DFT results

At the r2SCAN+U level, HgAlCrF5 (Imma) shows a density of 4.62 g/cm³ and an energy above competing phases of 44 meV/atom.
According to r2SCAN, Cr1 Ga1 Mg1 S4 (Imma, #74) has a density of 3.48 g/cm³, an energy above competing phases of 29 meV/atom and a cohesive energy of 3.97 eV/atom.
At the r2SCAN+U level, Cr2 F12 K4 Sc1 (Fdd2, #43) shows an energy above competing phases of 38 meV/atom.
At the PBE level, Cl9 Cs5 Nb2 S4 (Immm, #71) shows a volume of 33.0 Å³/atom.
At the PBE level, As1 Na1 S2 (P2₁/c, #14) shows a density of 2.72 g/cm³, an energy above competing phases of -46 meV/atom and a cohesive energy of 3.15 eV/atom. In experiments on it, the density is 2.86 g/cm³ (monoclinic, directly measured density).
According to LDA, Li2 Pt1 (P6/mmm, #191) (compare: elements) has a volume in LDA of 12.60 Å³ per atom and a formation energy in LDA of -0.536 eV per atom. When it is measured, the volume is 13.52 Å³/atom (diffraction).
According to PBE, CsGdS2 (P63/mmc) has an energy of formation of -1.85 eV/atom.
According to HSE06, matlockite (PbClF) (P4/nmm) has a calculated least direct gap of 4.57 eV, a density of 7.00 g/cm³ and an energy above competing phases of -30 meV/atom. Experiment gives it a band gap of 5.2 eV (single crystal, reflection spectroscopy) and a density of 7.05 g/cm³ (matlockite).
According to r2SCAN+U, Co1 O5 P1 V1 (C2/c, #15) has a volume of 11.1 Å³/atom.
At the r2SCAN level, Li2 O3 Zn2 (C2, #5) shows an energy of formation of -1.72 eV/atom.
According to r2SCAN+U, CaPdF6 (R-3) has a net moment of 0.00 μB/atom.
According to r2SCAN, Ge1 Pa1 Pt1 (F4̄3m, #216) has a volume of 22.7 Å³/atom.
At the r2SCAN+rVV10 level, Rh1 Te6 (R3̄, #148) shows a volume of 27.6 Å³/atom.
At the r2SCAN level, H17 La3 Ni10 (P3̄1m, #162) shows a net moment of 0.00 μB/atom.
According to PBE, B4 Mn2 Ta1 (Immm, #71) has a largest atomic moment of 1.86 μB, a magnetisation of 0.74 T, a size of the spin polarisation at Fermi level of 31 % and a lead of parallel spins over the best other order of 31 meV per magnetic atom.
At the HSE06 level, Hg2 Pd2 S1 Se3 (P1, #1) shows a calculated band gap of 1.31 eV.
At the HSE06 level, F6 Na2 Ni1 (P321, #150) shows a volume of 13.4 Å³/atom.
At the PBE level, NiFe2F8 (Immm) shows a volume of 12.6 Å³/atom.
At the r2SCAN level, F6 Re1 Tl1 (R3̄m, #166) shows a calculated band gap of 0.38 eV.
According to r2SCAN, Pd5Cl14 (C2/m) has a density of 3.72 g/cm³, an energy above competing phases of 43 meV/atom and a cohesive energy of 2.60 eV/atom.
At the r2SCAN level, Cl4 K1 Tc1 (Cm, #8) shows a volume of 26.8 Å³/atom.
According to r2SCAN+rVV10, As1 S1 Y1 (Pnma, #62) has a volume of 20.6 Å³/atom.
At the r2SCAN level, As1 O1 Se2 Y1 (C2/c, #15) shows a calculated least direct gap of 0.80 eV.
At the r2SCAN+rVV10 level, F5 N1 Si2 (P2₁, #4) shows a net moment of 0.00 μB/atom.